Simulation summary

| Compound | Space group | Case | lab value | Functional | Remark | Result |
|---|---|---|---|---|---|---|
| YNiAs | P6̄m2, no. 187 | - | - | PBEsol | - | ab-plane electron-phonon resistivity at room temperature 26.08 μΩ cm; phonon resistivity ρ_ph parallel to c at room temperature 25.22 μΩ cm; total EPC strength λ 0.325; electron MFP at room temperature 7.135 nm |
| In3AsS3 | Cm | +4.5% uniaxial strain along [001] | - | r²SCAN | - | total energy per atom referenced to zero strain 8.436 meV/atom; applied uniaxial stress (σ > 0 for tension) 2.144 GPa |
| MgLaPd₂Al | I4̄m2, no. 119 | - | - | r²SCAN | - | bulk elastic modulus 88 GPa |
| Pb3SnO | Pm-3m | on the lattice of Ca3SnO | - | MACE-MPA-0 (machine-learned potential) | without LO-TO splitting | maximum zone-center phonon frequency (no LO-TO splitting) 240 cm-1 |
| HfIr₂Ga | I4/mmm, no. 139 | -2.4% (001) biaxial strain, out-of-plane dimension fixed | - | PBEsol | - | lowest zone-center optical phonon frequency (negative if imaginary) 134.9 cm-1 |
| SrMo₂Si₂C | P4/mmm, no. 123 | +1.2% [100]/[001] shear strain | - | HSE06 | - | density of electronic states g(E) within roughly 0.2 eV on either side of the Fermi level 0.274 states/eV per atom; total energy per atom referenced to zero strain 0.705 meV/atom; shear stress 1.155 GPa |
| CsAu | Fm-3m | - | CsAu (Pm-3m): volume = 38.71 Å³/atom (diffraction) | vdW-DF-cx | - | mean atomic volume 43.9 Å3/atom |
| RbKO | F4̄3m, no. 216 | - | - | r²SCAN | doubtful | orientationally averaged effective hole mass (harmonic average) 3.650 m₀ |
| Ni₂In₂Sb | P3̄m1, no. 164 | - | - | r²SCAN | - | lowest zone-center optical phonon frequency (negative if imaginary) 81.81 cm-1 |
| SrCa₂NP | P4/mmm, no. 123 | - | - | r²SCAN | without LO-TO splitting | maximum zone-center phonon frequency (no LO-TO splitting) 359 cm-1 |
| CdSe | Fm3̄m, no. 225 | (110)-plane biaxial strain: +1.2% | unstrained CdSe (P63mc): band gap = 1.74 eV (300 K) | HSE06 | doubtful | computed direct band gap 1.622 eV |
| RhPdNi₂Ge₂ | P4mm, no. 99 | - | - | MACE-MPA-0 (machine-learned potential) | - | Voigt–Reuss–Hill shear modulus 45.93 GPa; E_Hill 126.1 GPa; elastic tensor component C11 193.4 GPa; elastic tensor component C12 160.2 GPa; elastic tensor component C13 127.3 GPa; elastic tensor component C33 275.8 GPa |